Computed values

DFT-HSE06 run on cobaltite (CoAsS), Ge substituting for As, on 1 of 8 sublattice sites finished: calculated widest gap near the Fermi level = 1.433 eV, calculated gap between filled and empty levels = 0.000 eV [measured: undoped CoAsS (cobaltite, Pca21): band gap = 0.5 eV]
DFT-r2SCAN run on RbBe4As3 (space group P4/mmm), neutral Be self-interstitial, supercell of 64 atoms finished: calculated widest gap near the Fermi level = 0.893 eV, calculated gap between filled and empty levels = 0.000 eV
rVV10 run on AgNCO (space group Cmcm), Na substituting for Ag, dopant: Na, 8.33% finished: calculated widest gap near the Fermi level = 2.144 eV, calculated gap between filled and empty levels = 2.144 eV [measured: undoped AgNCO (Cmcm): optical gap = 4.0 eV (optical)]
B3PW91 run on K2N2O5 (space group P1) finished: calculated widest gap near the Fermi level = 4.537 eV, calculated gap between filled and empty levels = 4.537 eV
DFT-r2SCAN run on BaSrTiSe4 (space group P21/m), Zr substituting for Ti, on 1 of 4 sublattice sites finished: calculated widest gap near the Fermi level = 2.134 eV, calculated gap between filled and empty levels = 2.134 eV
DFT-HSE06 run on Al4TiGeO10 (space group Amm2) finished: calculated widest gap near the Fermi level = 4.977 eV, calculated gap between filled and empty levels = 4.977 eV
DFT-PBEsol run on Ga6Al15Si2P19 (space group Cm), two dopants in close proximity finished: calculated widest gap near the Fermi level = 0.455 eV, calculated gap between filled and empty levels = 0.000 eV
r2SCAN+D3(BJ) run on HfPt2O6 (space group P-31m), neutral Pt vacancy, 27-atom cell finished: calculated widest gap near the Fermi level = 1.631 eV, calculated gap between filled and empty levels = 0.000 eV